Calculated properties

We ran r²SCANh on tetragonal ordered Mg0.25Zn0.75S (space group I-42m) and found that its theoretical band gap is 3.65 eV. As measured, Mg0.25Zn0.75S (alloy, P63mc) has a band gap of 3.95 eV (film, 300 K, optical transmission). We ran DFT (r2SCAN) on orthorhombic NiCaSi (space group Pnma) (NSP calculation) and found that its volume is 16.9 Å³ per atom. We ran DFT (r2SCAN) on cubic Al2MnTc (space group Fm-3m) and found that its bulk modulus is 161 GPa. When orthorhombic Ra2SiS4 (space group Pnma) is calculated with r²SCANh, the theoretical band gap is 3.76 eV. When rhombohedral CoGeF6 (space group R-3) is calculated with r²SCAN+U, the volume is 11.9 Å³ per atom. When Cu2MgO4 (space group Fd-3m) is calculated with DFT (r2SCAN), the formation energy is -1.27 eV per atom. When Tl4CdI6 (space group P4/mnc) is calculated with DD-r²SCANH with spin-orbit coupling, the excess of the least direct gap over the band gap by DD-r2SCANH is 0.00 eV. When tetragonal Ti2Sm2O5S2 (space group I4/mmm) is calculated with DFT (r2SCAN) (remark: 4f moments left out), the magnetic moment is 0.00 μB per atom. When rhombohedral Al3Ni5 (space group R-3m) is calculated with DFT (r2SCAN), the density is 6.85 g/cm³, the energy above competing phases is 34 meV/atom, the cohesive energy is 4.78 eV/atom and the states at Fermi level is 0.57 per eV per atom. When Al3Ni5 (Cmmm) is measured, the density is 6.7 g/cm³. We ran DFT (r2SCAN) on orthorhombic BeCs2F4 (space group Pnma) and found that its formation energy is -3.32 eV per atom. We ran DFT (PBE) on tetragonal Ni4TmB4 (space group P4_2/n) and found that its formation energy is -0.41 eV per atom. We ran r²SCAN+U on monoclinic Fe2SiO4F (space group C2/c) and found that its volume is 11.8 Å³ per atom. When triclinic ZrLi2Ge2O7 (space group P-1) is calculated with DFT (r2SCAN), the density is 4.09 g/cm³ and the cohesive energy is 5.45 eV/atom. When FeCo (space group P4/nmm) is calculated with DFT (r2SCAN), the largest atomic moment is 3.06 μB, the magnetisation is 2.41 T, the size of the spin polarisation at Fermi level is 22 % and the lead of parallel spins over the best other order is 53 meV per magnetic atom. As measured, FeCo (Pm-3m) has an ordered moment of 2.9 μB (for Fe, ordered alloy, neutron diffraction and magnetometer). As measured, FeCo (phase not stated) has a saturation magnetisation of 2.4 T (298 K). We ran DFT (r2SCAN) on cubic Be2Ni (space group Fd-3m) and found that its shear modulus is 119.5 GPa and its Young's modulus is 291 GPa. When triclinic Ti2Cs4Si2S11 (space group P1) (NSP calculation) is calculated with r²SCAN+rVV10, the density is 2.95 g/cm³ and the cohesive energy is 4.28 eV/atom.